First-principles data

- orthorhombic Nb2TaTiSi2 (Immm, no. 71): DFT-r2SCAN volume 16.2 Å³/atom
- KNaSiF6 (P312): SevenNet-0 (machine-learned potential) volume 16.0 Å³/atom; vs measured: KNaSiF6 (Pnma): volume = 13.94 Å³/atom (diffraction)
- rock-salt ZrN, -2.4% biaxial strain in the (111) plane: DFT-r2SCAN volume 11.7 Å³/atom; vs measured: unstrained ZrN (Fm-3m): volume = 11.99 Å³/atom (diffraction)
- rhombohedral NaInO2 (R-3m, no. 166): PET-OMAD-S (machine-learned potential) volume 12.5 Å³/atom
- tetragonal CuO (P42/mmc, no. 131), +4.5% biaxial strain in the (100) plane: DFT-HSE06 volume 11.3 Å³/atom; vs measured: unstrained CuO (C2/c): volume = 10.13 Å³/atom (diffraction)
- ZrNi2Si2 (I4/mmm), +0.75% uniaxial strain along [001]: DFT-HSE06 volume 13.5 Å³/atom; vs measured: unstrained ZrNi2Si2 (I4/mmm): volume = 13.61 Å³/atom (diffraction)
- orthorhombic Ag3PS4 (Pmn21, no. 31), +0.5% biaxial strain in the (100) plane: DFT-PBEsol volume 20.7 Å³/atom; vs measured: unstrained Ag3PS4 (Pmn21): volume = 21.32 Å³/atom (diffraction)
- tetragonal Mn2AuGe (P4/mmm, no. 123): MS-B86bl volume 15.9 Å³/atom
- monoclinic AlBiO3 (C2/m, no. 12), +2% biaxial strain in the (001) plane: DFT (LDA) volume 12.0 Å³/atom
- SrSnZnSb2 (Cmc21): vdW-DF3-opt2 volume 29.0 Å³/atom
- rhombohedral Au3NbSe3Te (R3m, no. 160): DFT (LDA) volume 26.4 Å³/atom
- trigonal RbKCd2As2 (P-3m1, no. 164): BEEF-vdW volume 33.4 Å³/atom
- triclinic H2InBr5 (P1, no. 1): r2SCAN+D3(BJ) volume 28.6 Å³/atom
- NbZr2TiN2 (Amm2): SevenNet-0 (machine-learned potential) volume 14.7 Å³/atom
- trigonal SiGe4C (P3m1, no. 156), at 1.5 GPa: DFT-PBEsol volume 18.3 Å³/atom
- tetragonal Ba2SeH2 (I4/mmm, no. 139), -0.5% biaxial strain in the (100) plane: DFT-HSE06 volume 24.1 Å³/atom
- orthorhombic HfGe2 (Cmcm, no. 63), +1.5% biaxial strain in the (001) plane: DFT-HSE06 volume 18.2 Å³/atom; vs measured: unstrained HfGe2 (Cmcm): volume = 18.03 Å³/atom (diffraction)
- orthorhombic BaTa2O6 (Pbam, no. 55): HISS volume 13.7 Å³/atom
- hexagonal LaAlCO (P63mc, no. 186): DFT-r2SCAN volume 15.5 Å³/atom
- monoclinic HfAg2In (P2/m, no. 10): DFT-r2SCAN (remark: doubtful) volume 19.9 Å³/atom
- orthorhombic Cs2H4AsP (Imm2, no. 44): DFT (LDA) volume 20.0 Å³/atom
- orthorhombic SnCd2Te3 (Ama2, no. 40): PET-OMat-S (machine-learned potential) volume 30.1 Å³/atom
- tetragonal Y2ScInN4 (P4/mmm, no. 123): BEEF-vdW volume 13.7 Å³/atom
- rhombohedral ZnAg (R-3m, no. 166): DFT-PBEsol volume 15.4 Å³/atom; vs measured: ZnAg (Pm-3m): volume = 15.72 Å³/atom (diffraction)